formula	space group	system	method	remark	result	observed
ScTa3N6	R3, #146	-	r²SCAN	-	enthalpy of formation -1.38 eV/atom	-
TiTaC	P3m1, #156	-	r²SCAN	-	cell volume per atom 13.4 Å3/atom	-
Zr2SnO2	I4/mmm, #139	-	r²SCAN	-	magnetic moment 0.00 μB per atom	-
Te2SeO9	P-3c1	-	r2SCAN+rVV10	-	density 6.22 g/cm3; E_hull (compound itself excluded from the hull) 108 meV per atom; atomization energy per atom 3.54 eV/atom	-
CrSi2N4	Fd-3m	-	r²SCAN	-	bulk modulus B 288 GPa	-
Ca2Al5F19	C2/m	-	HSE	-	calculated Eg 9.35 eV	-
CaAgO2	C2/m, #12	double counting: following, bands: r2scan, kelvin: 600	r2SCAN+DMFT at 600 K, paramagnetic	-	maximum single-axis long-lived local moment of the paramagnetic phase from DMFT 0.57 μ_B; maximum DMFT instantaneous local moment √⟨m_z²⟩ 0.78 μ_B	-
SnV2O5	C2/c	-	r2SCAN+U+rVV10	-	enthalpy of formation -2.30 eV/atom	-
Cs4BiB3N6	Im-3m, #229	-	HSE	-	calculated Eg 0.00 eV	-
VP	I41md, #109	-	r2SCAN+rVV10	-	cell volume per atom 13.1 Å3/atom	VP (P63/mmc): volume = 13.62 Å³/atom (diffraction)
Rb3MgInSn3	P212121, #19	-	HSEsol	-	enthalpy of formation -0.23 eV/atom	-
Cs3LiAg2Bi2	C2/m, #12	(001)-oriented surface	r²SCAN	may be polar	γ_surf 0.28 J m⁻²	-
Gd7Ni4Sb7	R3, #146	-	r²SCAN	-	enthalpy of formation -1.07 eV/atom	-
CoPd2F6	P42/mnm, #136	-	r2SCAN+U	-	cell volume per atom 13.2 Å3/atom	-
Lu5Cu3O12	P1, #1	-	r2SCAN+U	-	shear modulus G 70 GPa; Young's modulus 183 GPa	-
MgZn2GaN3	R3m, #160	-	HSE	-	calculated Eg 1.33 eV	-
Cu3InAlBi3	P-1	no spin	r2SCAN+rVV10	-	enthalpy of formation -0.07 eV/atom	-
MgZnBeO3	Pna21, #33	-	r²SCAN	-	magnetic moment 0.00 μB per atom	-
CdIn4As4Te	I-4	-	r2SCAN+rVV10	-	density 5.64 g/cm3; E_hull (compound itself excluded from the hull) 45 meV per atom; atomization energy per atom 3.01 eV/atom	-
L10 NiPd	P4/mmm, #123	-	r²SCAN	-	site magnetic moment (max.) 0.96 μ_B; volume magnetization μ0M 0.55 T; magnitude of the spin polarisation P at the Fermi energy 80 %; energetic preference for ferromagnetism over the lowest-lying alternative ordering 59 meV per magnetic atom	-
Li3Fe4As3P	P4mm	double counting: fixed, bands: pbesol, kelvin: 600	PBEsol+DMFT at 600 K with a fixed double counting, paramagnetic	-	paramagnetic DMFT band gap 0.0 eV; DMFT quasiparticle mass enhancement m*/mb 2.85; γ_DMFT per f.u. 58.5 mJ/(mol K²); maximum single-axis long-lived local moment of the paramagnetic phase from DMFT 1.18 μ_B; maximum DMFT instantaneous local moment √⟨m_z²⟩ 2.10 μ_B	-
GeTaO4	Imma	-	r²SCAN	-	cell volume per atom 14.5 Å3/atom	-
Ba3In2F12	P4/mbm	-	r²SCAN	-	shear modulus G 27 GPa; Young's modulus 72 GPa	-
Mg2Cd3S5	C2/m, #12	-	r2SCAN+rVV10	-	cell volume per atom 19.1 Å3/atom	-
Cs3W2Br9	P63/mmc, #194	-	HSEsol	-	calculated Eg 1.88 eV	-
RuSF2	P21	-	r2SCAN+rVV10	-	density 4.88 g/cm3; atomization energy per atom 4.33 eV/atom	-
CuWNO6	P-1, #2	-	r2SCAN+rVV10	the magnetic order is undecided	site magnetic moment (max.) 0.69 μ_B; volume magnetization μ0M 0.08 T; energetic preference for ferromagnetism over the lowest-lying alternative ordering 0.0 meV per magnetic atom	-
Fe2SiO5	I41/amd, #141	-	r²SCAN	-	cell volume per atom 11.2 Å3/atom	-
Co8Ni15B6	Fm-3m	-	r²SCAN	-	enthalpy of formation -0.12 eV/atom	-
YRhSb	Pnma, #62	-	r²SCAN	-	shear modulus G 45 GPa; Young's modulus 121 GPa	-
AgPtAuO2	P-3m1, #164	-	r²SCAN	-	enthalpy of formation -0.25 eV/atom	-
SrY2BiSe6	P21/c	-	r²SCAN	-	cell volume per atom 26.9 Å3/atom	-